## Tl3UNp2S6 [C2/m, #12]
r2SCAN+rVV10 results
effective DOS N_v (T = 300 K): 1.8e+20 cm^-3
separation of the two highest valence bands in the VBM spin channel: 0.02 eV
energy distance to the opposite-spin VBM: 1.74 eV

## C6H16FeN2O6P2 [P-1]
r2SCAN+rVV10 results
volume per atom: 9.2 A^3/atom
observed: volume = 9.87 Å³/atom (183 K, diffraction)

## Ta4MnGe [P4/mcc, #124]
DFT (r2SCAN) results
EFG tensor eigenvalue V_zz for Ta: 13.3 ×10²¹ V/m²
tantalum electric field gradient (EFG) asymmetry parameter: 0.73
magnitude of the Ta quadrupole coupling constant: 1020 MHz
max. NQR freq. (Ta): 206 MHz
EFG tensor eigenvalue V_zz for Mn: -1.52 ×10²¹ V/m²
manganese electric field gradient (EFG) asymmetry parameter: 0.00

## K3GdCl6 [P21/c]
r2SCAN+rVV10 results
E_above_hull: 28 meV/atom
cohesive energy per atom: 3.97 eV atom⁻¹
ρ: 2.67 g cm⁻³

## CoIrF6 [R-3, #148]
r2SCAN+U results
m_n* parallel to the (001) plane: 18 m_e
m_e*[001]: 14 m_e

## Ta2Co3Ru [P6_3/mmc, #194]
r2SCAN + spin-orbit coupling results
magnetocrystalline anisotropy K: -4.36 MJ/m³
magnetic anisotropy energy (MAE): -0.72 meV per magnetic atom

## Ni3Pt [Cmcm, #63]
hybrid DFT (HSE06) results
calculated energy band gap: 0.00 eV

## Rb2TiOs3O12 [C2, #5]
hybrid DFT (HSE06) results
largest unsigned sphere-projected magnetic moment among osmium sites: 1.13 μ_B
largest unsigned sphere-projected magnetic moment among oxygen sites: 0.15 μ_B

## Y3RhIr2 [P4/mmm]
DFT (r2SCAN) results
plasma frequency: 3.90 eV
v_F,rms: 6.35 ×10⁵ m/s
ρ·λ: 23.5 ×10⁻¹⁶ Ω m²
min. plasma freq.: 3.84 eV
maximum plasma energy ħω_p: 3.93 eV
resistivity–mean free path product along the best axis: 22.8 ×10⁻¹⁶ Ω m²

## Lu(CO3)(OH) [P2_12_12_1, #19]
DFT (r2SCAN) results
average Bader charge of Lu: 2.30 e
average Bader charge of H: 0.59 e
average Bader charge of C: 2.38 e
average Bader charge of O: -1.32 e

## clinopyroxene SrCoGe2O6
r2SCAN+U results
m_e*[001]: 0.37 m_e
electron effective mass m* parallel to the reciprocal axis a*: 0.40 m_e
electron m* (∥ b): 0.43 m_e

## KSn2Cl5 [I4/mcm, #140]
r2SCAN+rVV10 results
pressure derivative of the band gap: -87.5 meV/GPa
calculated band gap volume deformation potential: 1.55 eV
calculated direct band gap deformation potential ∂E_g,dir/∂ln V: 1.01 eV
bulk modulus (K): 17.7 GPa

## Ni3Pt3Ga2 [Pmmm, #47]
DFT (r2SCAN) results
formation energy from the elements: -0.42 eV atom⁻¹

## half-Heusler TmPtSb
DFT (r2SCAN) results
volume per atom: 23.0 A^3/atom

## Mg7InBi6 [R3]
r2SCAN+rVV10 results
mean energy of the filled bismuth 6p states measured from the Fermi level: -1.86 eV

## La3PSe2 [C2/m]
r2SCAN+rVV10 results
width of the hyperbolic frequency range: 0.00 eV
average interband contribution to Im(ε) in the 800–2500 nm range: 5.5

## C3H3F3NNaO3S [Pnma, #62]
r2SCAN+rVV10 results
nearest-neighbour bond length d(C–H): 1.09 angstrom
nearest-neighbour bond length d(C–N): 1.15 angstrom
nearest-neighbour bond length d(C–F): 1.34 angstrom
nearest-neighbour bond length d(O–S): 1.45 angstrom
nearest-neighbour bond length d(Na–O): 2.32 angstrom

## KPbSCl [R3m, #160]
r2SCAN+rVV10 results
volume per atom: 28.8 A^3/atom

## C8H24Cl4N2Pb [Cmc2_1, #36]
r2SCAN+rVV10 results
electron m* (∥ b): 0.37 m_e
m_e*[001]: 0.74 m_e

## Y2SnGe [P21/m]
DFT (r2SCAN) results
volume per atom: 25.2 A^3/atom

## Rb3CaCe3Se8 [R-3m]
r2SCAN+rVV10 results
Ca 3d PDOS at E_F (states/eV/Ca atom): 0.005
Ce 5d PDOS at E_F (states/eV/Ce atom): 0.005
Ce 4f PDOS at E_F (states/eV/Ce atom): 4.87
Se 4p PDOS at E_F (states/eV/Se atom): 0.004

## CaZrTi2O7 [C2]
DFT (r2SCAN) results
hole mass m_h at 6 degrees from [101]: 1.6 m_e
hole mass along the b-axis: 4.6 m_e
hole mass m_h at 9 degrees from [10−1]: 5.3 m_e

## NdH2Br [R-3m]
r2SCAN+rVV10 results
ΔE(VB1–VB2): 1.49 eV

## half-Heusler MnCoSb
DFT (r2SCAN) results
bulk modulus B: 103 GPa